Calculated properties

orthorhombic perovskite BaTiO$_3$ by r2SCANh → E$_{form}$ -3.43 eV/atom [measured: BaTiO3 (P4mm): formation enthalpy -1660 kJ/mol (298 K, Barin's thermochemical tables)]
CuAcO3 (Pm-3m) by r2SCAN linear response, Monte Carlo → Néel point calculated by the linear-response method 546 K
Li2PdTl (F-43m) by PBE → net spin moment 0.00 μB/atom
Zr$_3$Pd$_4$Cd(211) surface (No. 229) by r2SCAN → workfunction 3.59 eV
SrAuSb (P63/mmc) by r2SCAN → net spin moment 0.00 μB/atom
Cr$_2$S$_3$ (No. 62) by r2SCAN → density 3.67 g/cc, formation energy with respect to competing phases 47 meV per atom, cohesive energy E$_c$ 4.16 eV/atom [measured: Cr2S3 (phase not stated): cohesive energy 4.05 eV per atom (heats of formation); Cr2S3 (rhombohedral, R-3): density 3.77 g/cm³]
monoclinic Cu$_2$SiS$_3$ (No. 9) by r2SCAN → V/N 17.4 Å³ per atom
FeNiSi$_2$ (No. 4) by r2SCAN → density 6.59 g/cc, formation energy with respect to competing phases -4 meV per atom, cohesive energy E$_c$ 5.05 eV/atom, N(E$_F$) 0.10 per eV per atom
AuCe2N2Br (P21/m) by r2SCAN → B$_0$ 74 GPa
ZnMo6Se8 (R-3) by r2SCAN → E$_{form}$ -0.57 eV/atom
PdRhO4 (Cmmm) by PBEsol (remark: the magnetic order is undecided) → net spin moment 0.00 μB/atom
AgAlGeSe$_4$ (No. 82) by HSEsol → calculated direct band gap 2.48 eV, density 5.07 g/cc